DFT results

Compound  Space group  Method  Electronic contribution to the dielectric constant from r2SCAN  experiment
Mg3V2O8  Cmce  r2SCAN  3.56  -
NaPF₆  Fm3̄m, No. 225  r2SCAN  1.65  -
Ca2PN3  Cmce  r2SCAN  4.77  -
zinc-blende MgSe  F-43m  r2SCAN  4.24  MgSe (rock-salt, Fm-3m): electronic permittivity = 5.95
Cu2Ga2Te3S  C2  r2SCAN  10.80  -
ZrSi₂O₆  C2/c, No. 15  r2SCAN  2.99  -
RbErS₂  R3̄m, No. 166  r2SCAN  4.49  -
Hg2Cd2ZnTe5  I-4m2  r2SCAN  9.97  -
MgSiO₃  P1̄, No. 2  r2SCAN  2.77  MgSiO3 (Pbca): electronic permittivity = 2.66 (along c, 60 K, polarised infrared reflectance)
P₂Cl₄  P2₁/c, No. 14  r2SCAN  3.71  -
Li5AlCl8  Cmmm  r2SCAN  2.78  -
cubic KAlO₂  -  r2SCAN  2.49  -